Calculated properties

With r2SCAN+rVV10, we obtain for the (010) surface plane of Ga3PSe3 (Pmn21) a surface energy per unit area of 0.62 J m⁻².
With r2SCAN meta-GGA, we obtain for Al4TiO8 (C2/m) a lattice thermal conductivity along the a axis at room temperature from the Boltzmann transport equation with r2SCAN of 10.63 W/mK, a b-axis κl at room temperature obtained by solving the BTE with the r²SCAN functional of 30.79 W/mK, a lattice thermal conductivity along the c axis at room temperature (BTE, r2SCAN) of 14.12 W/mK, a phonon mean free path at 50% cumulative lattice thermal conductivity at room temperature (BTE, r2SCAN) of 34.3 nm, a lattice contribution to the thermal conductivity at room temperature (directional average, single isotope per element, r2SCAN + BTE) of 18.93 W/mK and a four-phonon scattering fraction for heat-carrying modes at room temperature from the Boltzmann transport equation with r2SCAN of 5.3 %.
With r2SCAN meta-GGA, we obtain for Ca4MgZn(AsO4)4·4H2O (P-1) an enthalpy of formation of -1.93 eV/atom.
With HSE06 hybrid DFT, we obtain for Mg2Al2Te5 (P-3m1) a calculated minimum direct energy gap of 1.53 eV.
With r2SCAN meta-GGA, we obtain for Ba2NpO5 (C2/c) an enthalpy of formation of -3.25 eV/atom.
Calculations on Al2TeSe2 (Cc) with rev-vdW-DF2 yield a cell volume per atom of 27.0 Å3/atom.
With HSE06 hybrid DFT, we obtain for Cu2CdSiTe2S2 (Fmm2) a calculated minimum direct energy gap of 1.25 eV.
Calculations on the (001) surface plane of MgNi3P2 (C2/m) (no spin) with r2SCAN meta-GGA yield a surface energy per unit area of 1.42 J m⁻².
Calculations on the (211) surface of Sm3Au3Bi4 (I-43d) with r2SCAN meta-GGA (remark: may be polar) yield a surface energy per unit area of 0.84 J m⁻².
With r2SCAN meta-GGA, we obtain for the (101) surface plane of CaPtCd (Pnma) a work function Φ of 3.05 eV.
With r2SCAN+rVV10, we obtain for strontium selenogallate (Cccm) a calculated energy gap of 2.18 eV.
Calculations on Mg4ZnSe5 (I-4) (bands: hse06, direction: fastest, kelvin: 300, field: 100, length: 50, height: 1.34) with ensemble Monte Carlo (on r2SCAN's valleys corrected by HSE06, with an input set by hand) (remark: with an input chosen by hand) yield an electron vd,max of 1.86 10⁷ cm/s, a field required for 90% of maximum electron velocity of 63 kV/cm, an electron peak-velocity field of 81 kV/cm, an electron drift velocity reduction from E_peak to 2E_peak of 29 %, an electron drift velocity at 100 kV/cm of 1.76 10⁷ cm/s and an average energy per electron in an electric field of 100 kV/cm of 0.723 eV.
Calculations on Ba2MgTe3 (Pnma) with AMSET (on r2SCAN's bands) yield an electron mobility in the photodiode of 25.9 cm²/Vs and a μp in the photodiode of 11.5 cm²/Vs.
As measured, NaTaO3 (orthorhombic perovskite, Pnma) has a formation enthalpy of -1378 kJ/mol (powder, 298 K, oxide melt solution calorimetry with thermochemical cycle). Calculations on tetragonal NaTaO3 (P4/mbm) with r2SCAN+rVV10 yield an enthalpy of formation of -2.94 eV/atom.
With derived from AMSET without the carriers' screening of phonons (r2SCAN's bands fitted to HSE06's, with spin-orbit coupling), and from the phonons' Boltzmann equation (r2SCAN+rVV10), we obtain for ZnPtO3 (R-3) a maximum n-type thermoelectric figure of merit at 600 K (κL scaled from 300 K) of 0.099.
Measurements on YTiO3 (Pnma) find a saturation moment per atom of 0.16 μB (orthorhombic GdFeO3-type perovskite, single crystal, magnetometry). Calculations on perovskite YTiO3 (Pnma) with r2SCAN meta-GGA yield a magnetic moment per atom of 0.20 Bohr magnetons per atom.